Crystal	Symmetry	Case	measured	Theory	Remark	Result
Cs-Sn compound CsSn	Cmcm, no. 63	-	-	DFT (PBEsol)	-	computed bandgap energy 0.00 eV
SnC (tin carbide)	P6_3mc, no. 186	+2% biaxial strain in the (0001) plane	-	HSE06@PBE	-	computed direct gap Eg,dir 1.330 eV
LiNiO2	P4/mmm	-	-	DFT (PBE)	-	net spin moment 0.10 Bohr magnetons per atom
Zn2Pb2Se3Te	Pm, no. 6	-	-	PET-OMAD-S (machine-learned potential)	-	incompressibility 41 GPa
Pb2SiGe3	P3m1	-	-	r2SCAN+rVV10	-	DOS near EF (about ±0.2 eV) 0.111 states/eV per atom
Mg-Ag compound Mg5Ag	R32, no. 155	-	-	PW91	doubtful	DOS near EF (about ±0.2 eV) 0.298 states/eV per atom
TiZr3O8	Pmm2	-	-	SevenNet-0 (machine-learned potential)	-	V/N 11.4 Å³ per atom
ZnI2O6	P21	-1.5% biaxial strain in the (001) plane	-	PBE0@PBE	-	computed direct gap Eg,dir 5.582 eV
RhCo	R-3m	-	-	r2SCAN meta-GGA	-	DOS near EF (about ±0.2 eV) 1.031 states/eV per atom; average Fermi velocity 4.199 10⁵ m/s; spin polarization ratio near the Fermi energy -62.67 %; max. atomic spin moment ms 2.121 μ_B
Sc5GaN6 (scandium gallium nitride)	C2/m, no. 12	-	-	r2SCAN meta-GGA	-	electron band mass 0.30 m_0
orthorhombic NiTiSi	Pnma, no. 62	-0.5% biaxial strain in the (010) plane	-	DFT (PBEsol)	-	DOS near EF (about ±0.4 eV) 0.535 states/eV per atom; energy difference ΔE with respect to the unstrained lattice 0.696 meV/atom; half-trace of the in-plane stress tensor (compression negative) -1.552 GPa
FeCo2NiB4 (iron cobalt nickel boride)	Pm, no. 6	-4.5% biaxial strain in the (100) plane, other dimensions held	-	DFT (PBE)	-	computed bandgap energy 0.00 eV
GaGe3	Fm-3m	-	-	DFT (PBE)	-	mass per unit volume 6.202 g cm⁻³; average nearest-neighbor distance 2.924 angstrom; lattice constant a 6.753 angstrom; avg. NN distance at the Ge site (8 neighbors) 2.924 angstrom
SmTe (samarium telluride)	P6_3/mmc, no. 194	started as wurtzite	-	DFT-LDA	-	heat of formation -1.41 eV atom⁻¹
high quartz (SiO2)	-	+1.2% biaxial strain in the (10-10) plane	unstrained SiO2 (P6222): volume 13.23 Å³/atom (diffraction)	rigid-ion Morse (force field)	-	V/N 14.0 Å³ per atom
Na2MgZnAs2 (sodium magnesium zinc arsenide)	P-4m2, no. 115	-	-	r2SCAN meta-GGA	-	V/N 21.4 Å³ per atom
PtPdSi2 (platinum palladium silicide)	Pmc2_1, no. 26	+0.75% uniaxial strain along [010]	-	DFT (PBE)	-	longest Si bond length in the first coordination shell 2.842 angstrom; mean strain normal to the load axis -0.270 %
Al3B5N8	C2, no. 5	+3% biaxial strain in the (100) plane	-	rev-vdW-DF2	doubtful	energy difference ΔE with respect to the unstrained lattice 28.83 meV/atom
WSbF	P-6m2, no. 187	-	-	PW91	doubtful: it includes the strain energy of another functional's geometry	heat of formation -0.12 eV atom⁻¹
Cs2Pb2Br3I3	Cmmm	-	-	DFT (PBEsol)	-	electron band mass 0.16 m_0
ordered Zr0.2Ti0.8N	R-3m, no. 166	-	-	PET-OMat-S (machine-learned potential)	-	G_VRH 148.2 GPa; Young's modulus (Voigt–Reuss–Hill average) 374.4 GPa; single-crystal elastic constant C11 448.3 GPa; single-crystal elastic constant C12 157.0 GPa; single-crystal elastic constant C13 180.5 GPa; single-crystal elastic constant C33 433.8 GPa
cubic GaSb	-	-	shear modulus 34.2 GPa (isotropic average of measured elastic constants), Young's modulus 88 GPa (zincblende, isotropic polycrystal average)	DFT (PBE)	-	G_VRH 28.93 GPa; Young's modulus (Voigt–Reuss–Hill average) 71.41 GPa; energy difference ΔE with respect to the wurtzite phase -12.59 meV/atom
AlGaPSb	R3m, no. 160	-	-	PET-OMat-S (machine-learned potential)	-	heat of formation -0.28 eV atom⁻¹
Al2PAs	R3m	-3% biaxial strain in the (0001) plane, other dimensions held	-	DFT-LDA	-	electron band mass 0.31 m_0
Ta2MoSi6 (tantalum molybdenum silicide)	C222, no. 21	-	-	MACE-MPA-0 (machine-learned potential)	-	heat of formation -0.48 eV atom⁻¹
Pd3Nb2Se8	Pbam	-	-	DFT (PBEsol)	-	electron band mass 0.49 m_0
Na3BiO4	Cmmm	-2.4% biaxial strain in the (001) plane, other dimensions held	-	DFT (PBEsol)	-	energy difference ΔE with respect to the unstrained lattice 8.084 meV/atom; half-trace of the in-plane stress tensor (compression negative) -4.010 GPa
Gd4Rh9Si5 (gadolinium rhodium silicide)	R-3m, no. 166	-	-	PBE+U	-	max. atomic spin moment ms 6.930 μ_B
GaAlB2N4	Amm2, no. 38	-2% uniaxial strain along [001]	-	DFT (PBEsol)	-	lowest q = 0 optical phonon frequency ν_opt (minus sign if imaginary) 201.2 cm-1; average ε∞ 5.118; long-wavelength index of refraction (isotropic average) 2.262
Ga2InB2P5	I-4m2, no. 119	-	-	DFT (PBEsol)	-	computed bandgap energy 0.36 eV
Pb3Si3C4Ge2	P3m1, no. 156	-	-	DFT (PBE)	-	DOS near EF (about ±0.4 eV) 0.179 states/eV per atom
SnZn3Hf4O12 (tin zinc hafnium oxide)	Im-3, no. 204	-	-	DFT (PBEsol)	-	V/N 11.8 Å³ per atom